| Formula | Symmetry | System | Functional | Remark | Result | experiment |
|---|---|---|---|---|---|---|
| BiSb3Se4Te2 | Pm | - | HSE06@PBE | - | theoretical smallest direct gap 0.600 eV | - |
| GaAlInP3 (11-20) | P3m1 | d_slab = 7.9 Å | DFT (PBEsol) | - | surface energy 0.8 J/m² | - |
| monoclinic HfO2 | P21/c | (001) surface, 7.8 Å film | HSE06@PBE | - | electron affinity 2.4 eV | HfO2 (phase not stated): electron affinity = 2.5 eV |
| LiCo3Fe3Ge4 | R3m | - | DFT (PBE) | - | volume 13 Å³ per atom | - |
| Sb2SeTe2 (010) | Cm | d_slab = 8.4 Å | HSE06 hybrid DFT | - | theoretical smallest direct gap 1.590 eV | bulk Sb2SeTe2 (alloy, R-3m): band gap = 0.38 eV (4.2 K, infrared transmission) |
| CuPt-ordered In0.5Ga0.5As (11-20) | - | d_slab = 4.2 Å | PET-OMat-S (machine-learned potential) | - | surface energy 0.4 J/m² | - |
| 2H-tantalum disulphide | - | nanosheet, 1-layer | PBE+D3(BJ) | - | cleavage energy 0.5 J/m² | - |
| B2 TiCo | Pm-3m | (110) surface, 6.3 Å film | r2SCAN meta-GGA | doubtful | work function 4.2 eV | - |
| ordered Cd0.25Mg0.5Hg0.25S0.25Te0.75 | Pmm2 | - | DFT (PBE) | - | volume 33 Å³ per atom | - |
| Hf4CN (100) | Cmmm | d_slab = 11.4 Å | DFT (PBEsol) | doubtful: it includes the strain energy of another functional's geometry | surface energy 2.7 J/m² | - |
| ordered In0.8Ga0.2P (11-20) | R3m | d_slab = 8.2 Å | DFT (PBEsol) | - | electron affinity 4.0 eV | - |
| K2LiAgS2 | P-4m2 | - | DFT (PBE) | - | lattice constant a 4.366 Å; lattice constant c 7.349 Å | - |
| ordered In0.25Al0.75Sb0.5As0.5 | C2 | sulfur atom occupying an antimony lattice site (S_Sb), substitution level 1/8 | PBE+D3 | doubtful | net spin moment of the cell 0.331 μB; largest spin moment on one atom 0.106 μB | - |
| YLuCl6 | C2 | nanosheet, 1-layer | PET-MAD-S 1.6+D3(BJ) (machine-learned potential) | - | cleavage energy 0.2 J/m² | - |
| trimagnesium diphosphide | Pn-3m | - | rSCAN | - | hole mass (harmonic mean over directions) 0.666 m_e | - |
| L12 Pt3Zn | Pm-3m | neutral missing platinum atom (V_Pt), supercell of 32 atoms, under platinum-rich conditions | DFT (PBEsol) | - | formation energy 1.7 eV | - |
| TaW2Mo (001) | C2/c | d_slab = 6.8 Å | r2SCAN+rVV10 | - | density of states within about 0.2 eV of the Fermi level 0.882 states/eV per atom | - |
| ordered Si1.5Ge1.5N4 | Pm | - | DFT (PBEsol) | - | theoretical widest gap near the Fermi level 3.023 eV; theoretical gap between filled and empty levels 3.023 eV | - |
| Sn2ZnO3 | P2_1/m | nanosheet, 1-layer | PBE+D3(BJ) | - | mean distance to the nearest neighbour 2.102 Å; height between the outermost atoms 3.005 Å; lattice constant a 3.769 Å; lattice constant b 11.59 Å | - |
| příbramite (CuSbSe2) | Pnma | (010) surface, 8.1 Å film | DFT (PBE) | - | mean distance to the nearest neighbour 2.437 Å; distance between the film's outermost nuclei 6.800 Å; shortest distance between two atoms 2.373 Å | - |
| CoAl6 | I4/mmm | - | SevenNet-l3i5 (machine-learned potential) | without LO-TO splitting | highest zone-center phonon 348 cm⁻¹ | - |
| ordered In0.5Ga0.5Bi | P-4m2 | - | PBE+D3(BJ) | doubtful: it includes the strain energy of another functional's geometry | formation energy 0.0 eV per atom | - |
| Sn2S3Se | P21/m | sheet, 2 layers | r2SCAN meta-GGA | - | ionization energy 6.5 eV | - |
| HfSnO4 | C2/m | - | SevenNet-l3i5 (machine-learned potential) | - | formation energy -2.6 eV per atom | - |
| LaBiScAlO6 | I-4 | - | DFT (PBE) | doubtful: it includes the strain energy of another functional's geometry | formation energy -2.7 eV per atom | - |
| NaCl-type stannous selenide | - | - | HSEsol | - | theoretical smallest direct gap 0.183 eV | SnSe (orthorhombic, Pnma): smallest direct gap = 1.2 eV (300 K) |
| Hf2ZrCN2 | P3m1 | - | r2SCAN meta-GGA | - | density of states within about 0.4 eV of the Fermi level 0.267 states/eV per atom | - |
| Mg4Zn2O5Cl | P3m1 | distant dopant pair | optB88-vdW | doubtful: it includes the strain energy of another functional's geometry | interaction energy of the pair (negative for attraction) 0.648 eV | - |
| Zr5CN4 (100) | C2/m | d_slab = 18.7 Å | WC | - | density of states within about 0.2 eV of the Fermi level 0.312 states/eV per atom | - |
| ScInN2 | Pmm2 | - | DFT (PBEsol) | - | mean electronic relative permittivity 9.595; long-wavelength refractive index (mean over directions) 3.098 | - |
| zinc blende mercury(II) selenide (110) | F-43m | d_slab = 4.4 Å | RPBE | - | electron affinity 3.9 eV | - |
| BiNbS2Se2 | Pm | nanosheet, number of layers: 3 | HSE06 hybrid DFT | - | theoretical band gap 0.5 eV | - |